Computed values

- tetragonal LiAu<sub>6</sub>Cd [P4/mmm], [110], [001] shear strain component = +1.5%: SevenNet-0 (machine-learned potential) energy relative to the unstrained structure 0.058 meV/atom, shearing stress 0.071 GPa
- orthorhombic Ag<sub>2</sub>PdSn [Pmm2]: MACE-MPA-0 (machine-learned potential) enthalpy of formation -0.2 eV/atom
- tetragonal Pb<sub>2</sub>ZrHfO<sub>6</sub> [P4mm], biaxially strained by +1% in the (001) plane: MACE-MPA-0 (machine-learned potential) volume 15 Å3/atom
- PdCu2O4 [I41/a]: PET-MAD-S 1.6 (machine-learned potential) volume 10 Å3/atom
- monoclinic InAuS<sub>3</sub> [Cc], biaxially strained by -0.75% in the (001) plane: PET-OMAD-S (machine-learned potential) volume 23 Å3/atom
- TaWCrN3 [P-6]: r2SCAN electronic DOS in a window of about ±0.2 eV centered on the Fermi energy 0.344 states/eV per atom, spin polarisation of the electronic states near the Fermi level 71.76 %, maximum site-projected spin moment 2.460 μ_B
- tetragonal Sc<sub>2</sub>VIr<sub>5</sub>B<sub>2</sub> [P4/mbm]: PBE volume 14 Å3/atom [experimental value: volume 13.45 Å³/atom (diffraction)]
- orthorhombic CrB<sub>4</sub> [Immm], +3% biaxial (010) strain at constant perpendicular cell length: PBEsol mean nearest-neighbour distance 1.850 angstrom, shortest B–neighbor distance in the first coordination shell 1.778 angstrom, maximum distance from B to its first-shell neighbors 1.860 angstrom